Computed values

## ordered CaHf0.5Ti0.5O3 [I4/m], +2.4% axial strain along [100] at fixed cross-section
GW (G₀W₀@r2SCAN) results
calculated smallest direct gap: 4.774 eV

## Al1 In2 N4 Y1 [I4/mmm]
PBEsol results
calculated smallest direct gap: 0.681 eV

## N1 O3 Sr2 Ta1 [Immm], pressure: 6 GPa
HSE06 results
calculated smallest direct gap: 1.724 eV
hole mass (harmonic mean over directions): 0.365 m_e

## Ba2 Hf1 O8 Pb4 [I4/mmm], pressure: 3 GPa
N12-SX results
calculated smallest direct gap: 1.859 eV

## In2Al4As5Sb [P3m1], +0.5% biaxial strain in the (0001) plane
HSE06 results
calculated smallest direct gap: 1.127 eV
hole mass (harmonic mean over directions): 0.260 m_e
energy relative to the unstrained cell: 0.555 meV/atom
mean in-plane stress, positive in tension: 0.713 GPa

## C6H4F4I2N2 [P-1]
HSE06+D3 results
calculated smallest direct gap: 4.632 eV

## Fe2 Mg1 O9 Sr3 [P-3m1]
HSE06 results
calculated smallest direct gap: 1.630 eV
largest spin moment on one atom: 2.771 μB

## rhombohedral cadmium metastannate, +2% axial strain along [11-20] at fixed cross-section
DD-RSH-CAM results
calculated smallest direct gap: 3.901 eV
measured: unstrained CdSnO3 (ilmenite, R-3): band gap 3.07 eV

## C4H9NO4Se [Pc]
HSE06+D3(BJ) results
calculated smallest direct gap: 5.293 eV
hole mass (harmonic mean over directions): 2.265 m_e

## Ca2 O3 Zn1 [P-3m1]
HSE06 results
calculated smallest direct gap: 4.831 eV

## ordered Cs0.5K0.5BaSb [P-6m2]
MN12-SX results
calculated smallest direct gap: 0.964 eV

## Mg1 O4 Sc2 [Cmce]
MS1 results
calculated smallest direct gap: 3.924 eV

## ordered Cd0.2Zn0.8S0.4Se0.6 [R3m], (0001) in-plane biaxial strain of +2.4%, no out-of-plane cell relaxation
r2SCAN results
calculated smallest direct gap: 1.669 eV

## Cs1 La1 S2 [R-3m], (11-20) in-plane biaxial strain of +1.6%, no out-of-plane cell relaxation
HSE06@PBE results
calculated smallest direct gap: 3.640 eV

## alpha-tungsten hexachloride, strained +4.5% in shear between [1-100] and [11-20]
HSE06+D3 results
calculated smallest direct gap: 2.837 eV
energy relative to the unstrained cell: 0.568 meV/atom
shear stress: 0.142 GPa

## calcium pyrotantalate [Fd-3m], +0.5% [110] uniaxial strain
DD-RSH-CAM results
calculated smallest direct gap: 4.550 eV

## Be1 Cd1 Se3 Zn1 [Imm2]
DD-r2SCANH results
calculated smallest direct gap: 2.727 eV

## ordered Mg0.5Cd0.25Zn0.25Te [Cm], -1.5% [001] uniaxial strain
TPSSh results
calculated smallest direct gap: 2.197 eV

## B1 Ga1 In2 N1 P3 [P1], biaxially strained by -1% in the (010) plane
r2SCAN results
calculated smallest direct gap: 0.426 eV

## antiperovskite Li3SeH, biaxially strained by +1% in the (111) plane
GLLB-SC results
calculated smallest direct gap: 6.465 eV

## C6H18Si2Se [C2/c]
r2SCAN+D3(BJ) results
calculated smallest direct gap: 4.906 eV

## Hf1 S1 Se1 [P6_3mc]
LDA+SOC results
calculated smallest direct gap: 1.216 eV

## ZrPt4S7Se3 [P3m1]
HSE06 results
calculated smallest direct gap: 1.220 eV

## Pb2SeTe [Pmn21]
HSEsol results
calculated smallest direct gap: 0.820 eV
measured: PbSe0.5Te0.5 (alloy, Fm-3m): band gap 0.3 eV (300 K, optical gap)

## carbon diselenide [Pnma]
B3LYP results
calculated smallest direct gap: 3.327 eV

## Y4Ta3NbO16 [C2], on the lattice of Sc4Ta3NbO16
PBEsol results
calculated smallest direct gap: 3.365 eV

## ordered Mg0.5Zn0.5MoN2 [P-3m1], -1.2% [0001] uniaxial strain
HSE06 results
calculated smallest direct gap: 2.565 eV

## O8 Pb5 Sn3 [Cm]
HSE06 results
calculated smallest direct gap: 2.520 eV

## La2 O12 Sr2 W2 Zn1 [R-3]
HSE06 results
calculated smallest direct gap: 4.781 eV

## wolframite-type indium vanadate [P2/c], biaxially strained by -1% in the (100) plane
HSE06 results
calculated smallest direct gap: 3.097 eV

## rhombohedral perovskite lanthanum gallate, pressure: 4.5 GPa
HSE06 results
calculated smallest direct gap: 5.907 eV
measured: LaGaO3 (orthorhombic perovskite, Pnma) at ambient pressure: band gap 4.4 eV

## SnBr2 [Pnma]
GW (G₀W₀@r2SCAN) results
calculated smallest direct gap: 3.611 eV
measured: band gap 3.4 eV (powder, 300 K, diffuse reflectance)